Computed values

formula  symmetry  system  functional  remark  result  experiment
YPt₂Zn₄  I4/mmm  -  r²SCAN, from the Fermi surface  -  mean intraband plasma frequency 4.83 eV  -
GeSiS3  P21/c  -  hybrid DFT (HSE06)  -  calculated min. direct gap 3.10 eV  -
SrNb₂O₆  C222₁  -  DFT (r2SCAN)  -  total magnetic moment per atom 0.0 μ_B/atom  -
CaW₂O₆  Pnma  -  r²SCANh  the magnetic order is undecided  total magnetic moment per atom 0.1 μ_B/atom  -
calcium ferrite-type MgAl2O4  Pnma  -  hybrid DFT (HSE06)  -  lattice thermal conductivity (LTC) along the highest-LTC direction, HSE06-BTE, 300 K 15.50 W/m·K  -
fergusonite YNbO4  C2/c  temperature: 300, grain: 20  hybrid DFT (HSE06)  -  lattice thermal conductivity along the c axis at 300 K (BTE, HSE06) 5.21 W/m·K  -
SrLaFeSnO6  Pc  -  r²SCAN+U  -  maximum longitudinal piezoelectric strain coefficient 1.9 pC/N; maximum longitudinal piezoelectric stress coefficient 0.40 C/m²; highest e31,f of a substrate-clamped film 0.32 C/m²; hydrostatic piezoelectric coefficient dh 0.8 pC/N; maximum shear piezoelectric coefficient 2.8 pC/N  -
Ba₃Fe₂O₆  I4/mmm  -  hybrid DFT (HSE06)  -  calculated energy band gap 3.0 eV  -
NbPt₂  Immm  -  DFT-PBEsol  -  total magnetic moment per atom 0.0 μ_B/atom  -
TlAsO₄  I4₁/a  -  r²SCAN+rVV10  -  formation enthalpy -1.2 eV/atom  -
RbErZnSe₃  Cmcm  -  hybrid DFT (HSE06)  -  κL along a at 300 K (HSE06, BTE) 1.86 W/m·K; lattice thermal conductivity along the b axis at 300 K from the Boltzmann transport equation with HSE06 0.35 W/m·K; lattice thermal conductivity along the c axis at 300 K (BTE, HSE06) 1.05 W/m·K; phonon mean free path at 50% cumulative lattice thermal conductivity at 300 K (BTE, HSE06) 10.9 nm; mean phonon thermal conductivity κph at 300 K for isotopically pure material (Boltzmann transport, HSE06) 1.10 W/m·K; HSE06-BTE ratio of four-phonon to total scattering for heat-conducting modes at T = 300 K 21.0 %  -
rock-salt SrO  Fm-3m  -  hybrid DFT (HSE06)  -  mean atomic volume 17 Å3/atom  volume = 17.18 Å³/atom (diffraction)